Computed values

Q: What does N12 give for ZrMoCrN₃ (No. 44)?
A: The calculated band gap is 0.00 eV.

Q: What does DFT-PBEsol give for Ba₄Hg₂AsP₃ (No. 1) (Cm configuration, 31% heteroatomic pairs) (remark: doubtful: it relaxed to a cell whose proportions differ from the given one's by over 8%)?
A: The average volume per atom is 29.8 Å3/atom.

Task: estimate the MACE-MPA-0 (machine-learned potential) result for CsH₂PO₄ (No. 43).
Answer: average volume per atom 15.7 Å3/atom
In experiments on CsH2PO4 (P21/m), the volume is 14.67 Å³/atom (diffraction).

Q: What does PBEsol+DMFT give for MnFeZn₂ (No. 139) (P = 3 GPa)?
A: The largest persistent d-electron local moment in the paramagnet is 3.086 μB and the largest instantaneous d-shell moment m_inst is 3.313 μB.

Q: What does r2SCAN+D3(BJ) give for WMo₂S₂Se₄ (No. 156)?
A: The heat of formation is -0.81 eV atom⁻¹.

Q: What does PET-OMat-S (machine-learned potential) give for Sc₆Al₂O (No. 225)?
A: The K0 is 77 GPa.

Q: What does DFT-HSE06 give for MgCd₂Zn₂O₅ (No. 119) (+1.6% (001) biaxial strain)?
A: The calculated direct gap Eg,dir is 1.963 eV and the median of the optical transition energies is 8.521 eV.

Task: estimate the MS2 result for Sn₂VSSe₅ (No. 156).
Answer: magnetic moment 0.12 μB per atom